InS [Pnnm], (100) in-plane biaxial strain of +1.2% by DFT (PBE) (remark: without LO-TO splitting) => highest Γ-point phonon frequency 313 1/cm; vs experiment: unstrained InS (Pnnm): highest zone-centre phonon 317.6 cm⁻¹ (single crystal, 300 K, Raman scattering)
MgTaOs$_2$C$_4$ [P4mm] by RPBE (remark: doubtful: it includes the strain energy of another functional's geometry) => formation energy 0.46 eV/atom
ordered Mg$_{0.25}$Zn$_{0.75}$O [Pmm2], at a pressure of 10 GPa by DFT (PBE) => atomic volume 11.5 Å³ per atom
Ba$_2$FeTaO$_6$ [P4/mmm] by MS2 (remark: not the ground state) => mean density of states in a window of roughly ±0.2 eV centred on E$_F$ 0.266 states/eV per atom, spin polarization near E$_F$ -27.70 %, largest local spin magnetic moment μ$_{spin}$ 2.078 μB